Computed values

Y₆ScInN₈ (No. 10) (+1% biaxial strain in the (001) plane) was studied in PBE, where its lattice constant a equals 6.007 Å, its length of lattice vector b equals 3.459 Å, its unit-cell parameter c equals 11.21 Å, its density ρ equals 5.830 g cm⁻³, its mean NN distance equals 2.407 Å and its minimum distance from N to its nearest neighbors equals 2.353 Å.

GeSi₅N₈ (No. 166) was studied in PET-OMAD-S (machine-learned potential), where its volume equals 8.6 Å³ per atom.

hexagonal BaZrSe₃ (No. 194) (at 3 GPa) was studied in PBE, where its softest optical mode frequency at q = 0 (negative if unstable) equals -30.71 cm⁻¹.

Within HSE06, NaLi₂Sc₃N₃Cl₃ (No. 8) (+2.4% biaxial strain in the (010) plane, other dimensions held) is found to have a computed band gap Eg of 4.71 eV.

Within PBE, KRbSeBr₆ (No. 129) is found to have a volume of 34.7 Å³ per atom.

Li₂AuSn (No. 216) was studied in PBE (remark: without LO-TO splitting), where its highest-frequency Γ mode without LO–TO splitting equals 333 cm⁻¹.

A sheet of InSe (-0.75% biaxial strain in its plane) was studied in PW91, where its ionization potential equals 6.03 eV.

YScGaN₃ (No. 156) (on the lattice of YScInN3) was studied in PBE0, where its computed band gap Eg equals 2.77 eV.

C40 VSi2 (P6422) (-3% uniaxial strain along [11-20]) was studied in rev-vdW-DF2, where its computed band gap Eg equals 0.00 eV. In the lab, unstrained VSi2 (P6222) shows a band gap of 0 eV (a metal, no gap).

Within AM05, PbZnS₂ (No. 166) (-4.5% biaxial strain in the (0001) plane, other dimensions held) is found to have a computed band gap Eg of 0.79 eV.

Li2LuInI6 (Fm-3m) was studied in PBE, where its computed minimum direct band gap equals 2.200 eV.

Within HSE06@PBE, HfSiO4 (I41md) (at 20 GPa) is found to have a computed band gap Eg of 5.43 eV. As measured, HfSiO4 (amorphous) at ambient pressure has a band gap of 6.0 eV.

Within PET-OMat-S (machine-learned potential), ErReAg₄ (No. 216) (remark: without LO-TO splitting) is found to have a highest-frequency Γ mode without LO–TO splitting of 271 cm⁻¹.

InGaN₂ (No. 26) (-1.5% uniaxial strain along [001]) was studied in PBE, where its volume equals 13.6 Å³ per atom.

Within RPBE, TaNb₂AsO₁₀ (No. 6) is found to have an electron effective mass of 1.15 m_e.

Within r2SCAN, ReSSe (No. 160) (remark: doubtful: it includes the strain energy of another functional's geometry) is found to have a formation energy of -0.20 eV atom⁻¹.

Within PBEsol, PtVSi (No. 194) (+1.5% biaxial strain in the (0001) plane) is found to have a DOS near EF (about ±0.2 eV) of 1.018 states/eV per atom, a DOS spin polarization near EF of 8.41 %, a highest spin magnetic moment among all atomic sites of 0.375 Bohr magnetons, a strain energy per atom of 8.182 meV/atom and an average in-plane stress (tensile positive) of 6.244 GPa.

Within optB88-vdW+U, VO2 (P42/mnm) (on the lattice of NbO2) is found to have a net magnetization of 0.33 μB per atom.

CuBiSbCl (No. 156) (at 0.5 GPa) was studied in PBE+D3(BJ), where its electron effective mass equals 0.29 m_e.

Co₂NiSi₆ (No. 12) (C2/m order) was studied in PBEsol, where its volume equals 12.6 Å³ per atom.

cohenite (Fe₃C) was studied in PBEsol, where its formation energy equals -0.03 eV atom⁻¹. In the lab, it shows a formation enthalpy of 25.1 kJ/mol (298 K).

TaMoN (No. 129) (+1.6% uniaxial strain along [100]) was studied in PBE, where its volume equals 12.6 Å³ per atom. As measured, unstrained TaMoN (P4/nmm) has a volume of 12.34 Å³/atom (diffraction).

Within PBE, Al₄As₃Sb (No. 160) (-1% biaxial strain in the (0001) plane) is found to have a strain energy per atom of 2.238 meV/atom and an average in-plane stress (tensile positive) of -1.414 GPa.

Within vdW-DF-C09, TiSnS₄ (No. 119) (at 1.5 GPa) (remark: doubtful: it relaxed to a cell whose proportions differ from the given one's by over 8%) is found to have a computed band gap Eg of 0.17 eV.